First-principles data

MACE-MPA-0 (machine-learned potential) predicts that TaNbO5 (Pmn21) (-0.5% uniaxial strain along [010]) has a mean atomic volume of 14.4 Å³/atom.

r2SCAN gives W8Ti2ZrHf (P3m1, no. 156) (-1.2% biaxial strain in the (0001) plane) a mean atomic volume of 17.6 Å³/atom.

LDA gives PdCo2Si6 (Immm, no. 71) a mean atomic volume of 13.3 Å³/atom.

r2SCAN gives LiLaV2O7 (I-4m2) a mean atomic volume of 11.7 Å³/atom.

rev-vdW-DF2 predicts that Mo4S4Se3Te (Pm, no. 6) has a mean atomic volume of 19.8 Å³/atom.

MACE-MPA-0 (machine-learned potential) gives SnCo2CaO6 (R32, no. 155) a mean atomic volume of 10.7 Å³/atom.

PBE gives Y2Mg3As4 (P-43m, no. 215) a mean atomic volume of 29.4 Å³/atom.

PBE+D3(BJ) predicts that wurtzite magnesia (+2.4% uniaxial strain along [0001]) has a mean atomic volume of 11.9 Å³/atom. Experiment gives unstrained MgO (Fm-3m) a volume of 9.31 Å³/atom (296 K, diffraction).

revPBE predicts that CsCl-type PbLi has a mean atomic volume of 23.6 Å³/atom. Measurements on it find a volume of 21.84 Å³/atom (diffraction).

PET-OMat-S (machine-learned potential) predicts that Ge2Bi2Se2Te3 (Cm, no. 8) has a mean atomic volume of 31.8 Å³/atom.

PBEsol gives GaInPAs (R3m, no. 160) a mean atomic volume of 24.1 Å³/atom.

PBE gives B2 ZrCo (Pm-3m) a mean atomic volume of 16.3 Å³/atom. When it is measured, the volume is 16.09 Å³/atom (diffraction).

PBEsol gives CuPt-ordered InAlP2 (R3m) a mean atomic volume of 22.8 Å³/atom.

PBEsol gives cesium copper tribromide (CsCuBr3) (C222_1, no. 20) a mean atomic volume of 29.6 Å³/atom. In the lab, it shows a volume of 30.98 Å³/atom (diffraction).

SevenNet-0+D3(BJ) (machine-learned potential) predicts that Al4Te2SeS (P3m1, no. 156) has a mean atomic volume of 26.1 Å³/atom.

r2SCAN predicts that Ag4Br3Cl (Pm-3m, no. 221) has a mean atomic volume of 23.5 Å³/atom.